Simulation summary

Fe-Pd compound FePd<sub>5</sub> in Cmmm, orthorhombic
functional: r²SCAN
dν/dP of the highest-wavenumber mode: 2.9 cm-1/GPa
mode Grüneisen parameter of the highest-frequency phonon: 2.47
minimum mode Grüneisen parameter for frequencies at or above 50 cm-1: 2.19
bulk modulus: 185 GPa

Ca3GeN in Pm-3m
functional: r²SCAN
dν/dP of the highest-wavenumber mode: 11.2 cm-1/GPa
mode Grüneisen parameter of the highest-frequency phonon: 1.94
minimum mode Grüneisen parameter for frequencies at or above 50 cm-1: 0.4
bulk modulus: 61 GPa

CoF<sub>3</sub> (cobalt trifluoride) in C2/c, monoclinic
functional: r²SCAN+U
dν/dP of the highest-wavenumber mode: -0.8 cm-1/GPa
mode Grüneisen parameter of the highest-frequency phonon: -0.03
bulk modulus: 26 GPa

ErBi<sub>2</sub>O<sub>4</sub>Br in P4/mmm, tetragonal
functional: r²SCAN
dν/dP of the highest-wavenumber mode: 4.5 cm-1/GPa
mode Grüneisen parameter of the highest-frequency phonon: 0.55
minimum mode Grüneisen parameter for frequencies at or above 50 cm-1: 0.33
bulk modulus: 68 GPa

strontium zinc molybdenum nitride Sr<sub>2</sub>ZnMoN<sub>4</sub> in Pmmn, orthorhombic
functional: r²SCAN
dν/dP of the highest-wavenumber mode: 5.4 cm-1/GPa
mode Grüneisen parameter of the highest-frequency phonon: 0.59
minimum mode Grüneisen parameter for frequencies at or above 50 cm-1: -0.13
bulk modulus: 102 GPa

CsCl-type LiAg
functional: r²SCAN
dν/dP of the highest-wavenumber mode: 10.5 cm-1/GPa
mode Grüneisen parameter of the highest-frequency phonon: 1.49
minimum mode Grüneisen parameter for frequencies at or above 50 cm-1: 1.49
bulk modulus: 46 GPa

iron vanadium silicide Fe<sub>2</sub>VSi in Fm-3m, cubic
functional: r²SCAN
dν/dP of the highest-wavenumber mode: 3.2 cm-1/GPa
mode Grüneisen parameter of the highest-frequency phonon: 1.88
minimum mode Grüneisen parameter for frequencies at or above 50 cm-1: 1.74
bulk modulus: 207 GPa

Sc<sub>3</sub>SbTe<sub>2</sub> in Immm, orthorhombic
functional: r²SCAN+rVV10
dν/dP of the highest-wavenumber mode: 5.0 cm-1/GPa
mode Grüneisen parameter of the highest-frequency phonon: 1.52
minimum mode Grüneisen parameter for frequencies at or above 50 cm-1: -1.0
bulk modulus: 69 GPa

half-Heusler titanium nickel tin
functional: r²SCAN
dν/dP of the highest-wavenumber mode: 3.5 cm-1/GPa
mode Grüneisen parameter of the highest-frequency phonon: 1.90
minimum mode Grüneisen parameter for frequencies at or above 50 cm-1: 1.7
bulk modulus: 137 GPa
measured: bulk modulus = 124.9 GPa

Cr23C6-type Co<sub>23</sub>B<sub>6</sub>
functional: r²SCAN
dν/dP of the highest-wavenumber mode: 4.3 cm-1/GPa
mode Grüneisen parameter of the highest-frequency phonon: 1.73
minimum mode Grüneisen parameter for frequencies at or above 50 cm-1: 0.26
bulk modulus: 235 GPa

yttrium aluminum nitride YAl<sub>2</sub>N<sub>3</sub> in Cmc2<sub>1</sub>, orthorhombic
functional: r²SCAN
dν/dP of the highest-wavenumber mode: 6.0 cm-1/GPa
mode Grüneisen parameter of the highest-frequency phonon: 1.39
minimum mode Grüneisen parameter for frequencies at or above 50 cm-1: 0.0
bulk modulus: 176 GPa

Ba<sub>3</sub>P<sub>2</sub>S<sub>8</sub> (barium orthothiophosphate) in P-3m1, trigonal
functional: r²SCAN+rVV10
dν/dP of the highest-wavenumber mode: 5.0 cm-1/GPa
mode Grüneisen parameter of the highest-frequency phonon: 0.33
minimum mode Grüneisen parameter for frequencies at or above 50 cm-1: 0.32
bulk modulus: 40 GPa